Computed values

We ran PBEsol on Sr2EuAl in P4mm and found that its mean atomic volume is 37.3 Å^3/atom.
When TiNb3C2 in P3m1 is calculated with r2SCAN, the E_form is -0.64 eV atom⁻¹.
We ran HSE06 on cubic MnPbPd2 in Fm-3m (ε_biax = -1.2% in the (001) plane) and found that its lowest q = 0 optical phonon frequency ν_opt (minus sign if imaginary) is 85.99 cm-1.
We ran PBEsol on wurtzite SeZn (ε_biax = -3% in the (10-10) plane) (remark: without LO-TO splitting) and found that its ω_max(Γ) is 235 cm-1. Experiment gives unstrained SeZn (zinc blende, F-43m) a highest zone-centre phonon of 205 cm⁻¹ (powder, 300 K, Raman scattering).
We ran r2SCAN on La2PtCu in Amm2 and found that its theoretical Eg is 0.00 eV.
We ran PET-MAD-S 1.6 (machine-learned potential) on hexagonal Al3CuIr2Zr3 in P-62m and found that its elastic stiffness c44 is 107.0 GPa, its Voigt-Reuss-Hill Poisson ratio ν_VRH is 0.297, its longitudinal acoustic velocity (polycrystalline average) is 5.150 km/s, its transverse sound velocity vt of the polycrystalline aggregate is 2.766 km/s and its θD from the mean sound velocity is 357.5 K.
We ran r2SCAN on tetragonal CHfN3Ti3 in I4mm and found that its E_form is -1.73 eV atom⁻¹.
We ran r²SCAN+D3(BJ) on orthorhombic H4NaSc in Cmcm and found that its effective mass of electrons is 1.01 mₑ.
We ran PBEsol on tetragonal AgMg2Y3 in P4/mmm and found that its elastic stiffness c33 is 61.53 GPa, its elastic stiffness c44 is 34.61 GPa, its direction-averaged ωp is 3.060 eV, its intraband plasma frequency ωp (E ∥ ab) is 3.152 eV, its ωp ∥ c is 2.866 eV and its directionally averaged resistivity–mean free path product is 17.54 10⁻¹⁶ Ω m².
When BaAs3 in C2/m is calculated with PBEsol, the average DOS within approximately ±0.2 eV of the Fermi level is 0.122 states/eV per atom.
When ZrNb2N in P4/nmm is calculated with r2SCAN, the E_form is -0.93 eV atom⁻¹.
We ran CAM-B3LYP+SOC on K2ThCu2S4 in C2/m (+1% biaxial strain in the (100) plane) and found that its theoretical lowest direct band-gap energy E_dir is 4.898 eV. As measured, unstrained K2ThCu2S4 (C2/m) has a band gap of 2.17 eV (optical measurement).
We ran PBEsol on La2Ir3Ga in R-3m and found that its lowest q = 0 optical phonon frequency ν_opt (minus sign if imaginary) is 64.21 cm-1, its basal-plane ρe-ph at 300 K is 34.96 μΩ·cm, its e-ph resistivity at 300 K (I ∥ c) is 34.07 μΩ·cm, its λ is 0.364 and its mean free path of electrons at 300 K is 5.694 nm.
When rhombohedral Ag2Br6CdSn in R3 is calculated with PET-MAD-S 1.6 (machine-learned potential), the elastic stiffness c44 is 7.07 GPa, the Voigt-Reuss-Hill Poisson ratio ν_VRH is 0.409, the longitudinal acoustic velocity (polycrystalline average) is 2.882 km/s, the transverse sound velocity vt of the polycrystalline aggregate is 1.128 km/s and the θD from the mean sound velocity is 123.2 K.
When Mg3Zr2 in R-3m (+1% biaxial strain in the (0001) plane) is calculated with HSE06, the lowest q = 0 optical phonon frequency ν_opt (minus sign if imaginary) is 64.63 cm-1.
When trigonal Hf3PtSe8 in P-3m1 is calculated with HSE06+D3(BJ), the theoretical Eg is 0.34 eV.
When 3C-CSi (ε_biax = -0.5% in the (111) plane) is calculated with HSE06, the theoretical lowest direct band-gap energy E_dir is 5.756 eV. In experiments on unstrained CSi (cubic, F-43m), the smallest direct gap is 6.0 eV (300 K).
When tetragonal BIrMgNi2 in P4/mmm is calculated with optB86b-vdW, the E_form is -0.32 eV atom⁻¹.
We ran r2SCAN on rhombohedral Mo6Ti in R-3m (at the lattice parameters of VMo6) and found that its electrical resistivity at 300 K is 6.3 μΩ·cm.
We ran r2SCAN on tetragonal CaCl2I2Rb2 in I4/mmm and found that its harmonic average of the effective mass of holes over crystal directions is 1.361 mₑ.
When orthorhombic PbS2Se3Sn4 in Imm2 is calculated with PBEsol, the mean atomic volume is 25.6 Å^3/atom.
When Hg2WMoN4 in P-6m2 is calculated with LDA, the average DOS within approximately ±0.2 eV of the Fermi level is 0.402 states/eV per atom.
When tetragonal InS4TeTl in I-4 is calculated with EV93 (remark: doubtful), the harmonic average of the effective mass of holes over crystal directions is 2.215 mₑ.
When trigonal HfPtSSe3 in P3m1 is calculated with rVV10, the E_form is -0.91 eV atom⁻¹.
We ran Stillinger-Weber (force field) on rhombohedral Cd3S4SeZn2 in R3m (-1% axial strain in the [11-20] direction) and found that its lowest q = 0 optical phonon frequency ν_opt (minus sign if imaginary) is 47.15 cm-1.
We ran PBEsol on rhombohedral As3B4In3P4 in R3m and found that its mean atomic volume is 17.1 Å^3/atom.
We ran r2SCAN on monoclinic As2BaHfO8 in C2/m (at 8 gigapascals) and found that its unit cell dimension a is 7.840 Å, its b-axis lattice constant is 5.517 Å, its c lattice constant is 7.668 Å, its mass density is 5.993 g cm⁻³, its average nearest-neighbor distance ⟨dNN⟩ is 1.784 Å and its distance from O to its farthest first-shell neighbor is 1.690 Å.
When rhombohedral CdS3Te2Zn4 in R3m is calculated with r2SCAN (remark: without LO-TO splitting), the ω_max(Γ) is 331 cm-1.
We ran PET-OMat-S (machine-learned potential) on D019 Co3W in P63/mmc (ε_biax = -2% in the (0001) plane) and found that its strain energy per atom is 16.60 meV per atom and its mean biaxial stress (tension positive) is -12.10 GPa.
We ran HSE06 on monoclinic FeNbTi2V2 in C2/m (-4.5% biaxial strain parallel to (100), zero out-of-plane strain) and found that its lowest q = 0 optical phonon frequency ν_opt (minus sign if imaginary) is 139.7 cm-1.
When Cs2InSb in Amm2 is calculated with SCAN+rVV10 (remark: doubtful: the gap is so narrow that the bands may be inverted), the harmonic average of the effective mass of holes over crystal directions is 0.938 mₑ.
We ran LDA on tetragonal Al2HfTi in P4/mmm and found that its average DOS within approximately ±0.2 eV of the Fermi level is 0.822 states/eV per atom and its ⟨vF⟩ is 4.054 10⁵ m/s.